First-principles data

- Pb2SnZnS4 in No. 6, at p = 4 GPa: DFT (r2SCAN) calculated direct band gap 1.541 eV
- RhCo4Ga5 in No. 123, uniaxial [001] strain of -1%: DFT-PBEsol electronic density of states near the Fermi level (within about 0.2 eV) 0.493 states/eV per atom, spin polarization near EF 21.43 %, largest on-site spin moment 0.225 μ_B, strain energy per atom 0.529 meV atom⁻¹, axial stress under uniaxial loading (tensile positive) -1.756 GPa
- ordered In0.5Ga0.5Se0.125S0.125Te0.75 in No. 6: PET-MAD-S 1.6 (machine-learned potential) E_f -0.34 eV per atom
- MoAsP in No. 13: PET-MAD-S 1.6 (machine-learned potential) average volume per atom 16.0 Å³ per atom
- Al7Sb5As2 in R3m, at 1.5 GPa: DFT (r2SCAN) average volume per atom 26.9 Å³ per atom
- ordered AlAs0.375Sb0.625 in No. 160, R3m-ordered, unlike-pair fraction 38%: hybrid DFT (HSE06) E_f -0.38 eV per atom
- Zr3GeO8 in No. 121: PBE0 calculated band gap 6.54 eV
- MoP in P-6m2, +2% biaxial strain in the (11-20) plane: PBEsol+SOC calculated band gap 0.00 eV [expt.: unstrained MoP (P-6m2): band gap 0 eV (a metal, no gap)]
- ordered Hf0.5Ti0.5SSe in No. 10: rev-vdW-DF2 B0 37 GPa
- LiGaMn2O6 in No. 146, ferromagnetic: DFT-PBEsol E_f -1.86 eV per atom
- V3Cr3RhGa in No. 146: PET-OMat-S (machine-learned potential) (remark: without LO-TO splitting) ω_max(Γ) 286 cm-1
- Mo2Si3 in No. 116: PET-OMat-S (machine-learned potential) E_f -0.10 eV per atom
- RaCaScBiO6 in No. 216: HSE06+BSE exciton binding energy (lowest direct state) 0.590 eV, 589 nm refractive index with excitonic contributions included 2.191
- ZrNbP2 in P-6m2, at 5 GPa: HSE12 calculated band gap 0.00 eV
- CaVMnP2 in No. 119: DFT-PBEsol E_f -0.84 eV per atom
- C2H4N2O2 in No. 14, at p = 6 GPa: HLE17 calculated band gap 4.01 eV